Simulation summary

crystal	symmetry	system	method	remark	result	measured
B-type Sc<sub>2</sub>O<sub>3</sub>	-	[001] axis strained uniaxially by +0.75%	HISS	-	computed direct gap E<sub>g</sub>,dir 6.386 eV	unstrained Sc2O3 (Ia-3): band gap = 6.0 eV (approximate)
K2SbBr5	C2	-	r2SCAN+D3(BJ)	-	average ε<sub>∞</sub> 2.926; n<sub>avg</sub> (long-wavelength limit, mean over directions) 1.711	-
Mg3ZnCd	Imm2	at 2 GPa	r2SCAN meta-GGA	-	mean atomic volume 20.0 Å³ per atom	-
Sn2SSeTe2	C2	-	DFT (PBEsol)	doubtful	ε<sub>s</sub> 44.4	-
CaIrO3-type MgGeO<sub>3</sub>	-	-1% (010) biaxial strain	HSE06 hybrid DFT	-	computed bandgap energy 4.93 eV	unstrained MgGeO3 (Pbca): optical gap = 5.68 eV (polycrystal, 295 K, diffuse reflectance)
ZrRuAg<sub>2</sub>	I4/mmm, No. 139	-	SevenNet-l3i5 (machine-learned potential)	without LO-TO splitting	highest-frequency Γ mode without LO–TO splitting 180 cm-1	-
Zr<sub>2</sub>AuAl<sub>3</sub>	R-3m, No. 166	-	DFT (PBEsol)	-	computed bandgap energy 0.00 eV	-
V2PdAuS4	P-3m1	-	DFT (PBEsol)	without LO-TO splitting	highest-frequency Γ mode without LO–TO splitting 538 cm-1	-
rutile SnO2	P42/mnm	+2.4% shear strain between [001] and [110]	HSE06 hybrid DFT	-	minimum optical phonon frequency ω<sub>min</sub> at the Γ point (imaginary modes negative) 129.4 cm-1	-
NbMoSi<sub>2</sub>	Imm2, No. 44	cell parameters taken from NbMoAs<sub>2</sub>	r2SCAN meta-GGA	-	dimensionless electron–phonon coupling λ<sub>el</sub>-ph 0.607; electron mean free path at 300 K 3.618 nm	-
La<sub>2</sub>NbAsO<sub>8</sub>	I-4m2, No. 119	+2% (100) biaxial strain	evGW@r2SCAN	-	computed direct gap E<sub>g</sub>,dir 7.792 eV	-
HfV2C	Cmmm	-	HSE06 hybrid DFT	-	computed bandgap energy 0.00 eV	-
CaCuZn2Sn	Fmm2	-	HISS+SOC	-	mean atomic volume 20.4 Å³ per atom	-
Y<sub>2</sub>NiMg	P4/mmm, No. 123	-	HSE06 hybrid DFT	-	density of states N(E) averaged over approximately E<sub>F</sub> ± 0.2 eV 0.569 states/eV per atom	-
beta-Ga<sub>2</sub>O<sub>3</sub>	C2/m, No. 12	[010] axis strained uniaxially by +2%	r2SCAN meta-GGA	-	minimum optical phonon frequency ω<sub>min</sub> at the Γ point (imaginary modes negative) 110.0 cm-1; orientation-averaged phonon thermal conductivity at 300 K 14.61 W/(m K); mean κ<sub>lat</sub> of the monoisotopic crystal at T = 300 K 14.73 W/(m K)	unstrained Ga2O3 (β, C2/m): thermal conductivity = 21 W/(m K)
Ga4P2AsSb	P3m1	-	r2SCAN meta-GGA	-	ρ<sub>calc</sub> 4.870 g cm⁻³; mean nearest-neighbour distance 2.420 Å; lattice parameter a 4.001 Å; length of lattice vector c 13.22 Å; avg. NN distance at the Ga site (4 neighbors) 2.462 Å	-